DFT results

zinc-blende ZnO, +3% equibiaxial strain in (111), other strain components zero
functional: PBE+D4+U
energy relative to the unstrained cell: 18.36 meV/atom
mean in-plane stress, positive in tension: 9.094 GPa

antifluorite rubidium selenide in Fm-3m, #225
functional: DFT-r2SCAN
volume: 43.3 Å³ per atom
experimental value: volume 42.97 Å³/atom (diffraction)

LaZn in Pm-3m, #221, -0.5% biaxial strain parallel to (110)
functional: PET-OMat-S (machine-learned potential)
volume: 26.4 Å³ per atom
experimental value: unstrained LaZn (Pm-3m): volume 26.37 Å³/atom (diffraction)

ordered Hf0.5Zr0.5MoN2 in P4/mmm, #123
functional: MACE-MPA-0 (machine-learned potential)
elastic constant C44: 52.76 GPa
Poisson's ratio (Hill average): 0.356
longitudinal speed of sound in a polycrystal: 6.448 km/s
transverse speed of sound in a polycrystal: 3.051 km/s
elastic Debye temperature: 456.5 K

anatase (titanium dioxide)
functional: GW (G₀W₀@PBE)
computed band gap: 3.58 eV
experimental value: band gap 3.2 eV (anatase)

lanthanum diiodide (LaI2) in Fm-3m, #225
functional: rSCAN
volume: 40.1 Å³ per atom
experimental value: LaI2 (I4/mmm): volume 35.81 Å³/atom (diffraction)

ordered Zr0.5Ti0.5NiSn in P-4m2, #115
functional: PBE0
computed band gap: 1.37 eV

AsPdS in P2_13, #198
functional: PET-OMAD-S (machine-learned potential)
bulk modulus: 110 GPa

diniobium carbide (Nb2C) in P-3m1, #164
functional: DFT-r2SCAN
density of states within about 0.2 eV of the Fermi level: 0.332 states/eV per atom
mean Fermi velocity: 3.367 10⁵ m/s
Drude plasma energy (mean over directions): 3.106 eV
Drude plasma energy (in the basal plane): 3.011 eV
Drude plasma energy (along c): 3.289 eV
resistivity times mean free path, ρλ (mean over directions): 25.45 10⁻¹⁶ Ω m²

B2 LuZn
functional: PET-OMAD-S (machine-learned potential)
shear modulus (Hill average): 37.11 GPa
Young's modulus (Hill average): 95.32 GPa
elastic constant C11: 105.1 GPa
elastic constant C12: 57.89 GPa
elastic constant C44: 50.24 GPa
Poisson's ratio (Hill average): 0.284

Al2NP in R-3m, #166
functional: DFT-PBEsol
elastic constant C13: 104.8 GPa
elastic constant C33: 319.5 GPa
elastic constant C44: 77.57 GPa
Poisson's ratio (Hill average): 0.336
longitudinal speed of sound in a polycrystal: 8.033 km/s
transverse speed of sound in a polycrystal: 3.989 km/s

Be2MgN2 in P-3m1, #164, -1% uniaxial strain parallel to [0001]
functional: DFT-PBEsol
volume: 7.6 Å³ per atom
experimental value: unstrained Be2MgN2 (P-3m1): volume 7.70 Å³/atom (diffraction)

cubic perovskite RbZnF3 in Pm-3m, on the lattice of KZnF3
functional: DFT-r2SCAN
computed band gap: 4.74 eV

CuNb in P6_3/mmc, #194
functional: revPBE
remark: doubtful
density of states within about 0.2 eV of the Fermi level: 0.628 states/eV per atom
mean Fermi velocity: 2.803 10⁵ m/s

ordered Sc0.5Al0.5N in P3m1, #156
functional: DFT-r2SCAN
volume: 12.4 Å³ per atom

CuKNa2O2 in I4mm, #107
functional: GLLB-SC
remark: doubtful
hole mass (harmonic mean over directions): 3.126 m_e

magnesium silicide (Mg2Si) in Fm-3m, #225, -0.8% biaxial strain parallel to (001)
functional: PET-MAD-S 1.6+D3(BJ) (machine-learned potential)
volume: 20.5 Å³ per atom
experimental value: unstrained Mg2Si (Fm-3m): volume 21.22 Å³/atom (diffraction)

cadmium telluride (CdTe), +3% biaxial strain parallel to (001)
functional: DFT (LDA)
remark: without LO-TO splitting
highest zone-center phonon frequency: 145 cm⁻¹
experimental value: unstrained CdTe (F-43m): highest zone-centre phonon 141 cm⁻¹ (Raman scattering)

omega-phase hafnium
functional: PET-OMat-S (machine-learned potential)
bulk modulus: 96 GPa
experimental value: Hf (P63/mmc): bulk modulus 108.85 GPa (298 K)

gallium phosphide (GaP), under 2 GPa
functional: DFT-PBEsol
bulk modulus: 94 GPa
experimental value: GaP (zincblende, F-43m) at ambient pressure: bulk modulus 88 GPa

AsB2N in P-4m2, #115
functional: GFN1-xTB (tight binding)
volume: 9.6 Å³ per atom

α-quartz SiO2 in P3121
functional: PBE+D3
volume: 12.1 Å³ per atom
experimental value: volume 12.58 Å³/atom (diffraction)

rhombohedral Al4C3 in R-3m, at 4 GPa
functional: DFT (LDA)
computed band gap: 1.39 eV
experimental value: Al4C3 (R-3m) at ambient pressure: band gap 3.0 eV (approximate value)

InRh2Ti in Fm-3m, #225, in the TiCu2In lattice
functional: DFT-PBEsol
density of states within about 0.2 eV of the Fermi level: 0.881 states/eV per atom
mean Fermi velocity: 2.521 10⁵ m/s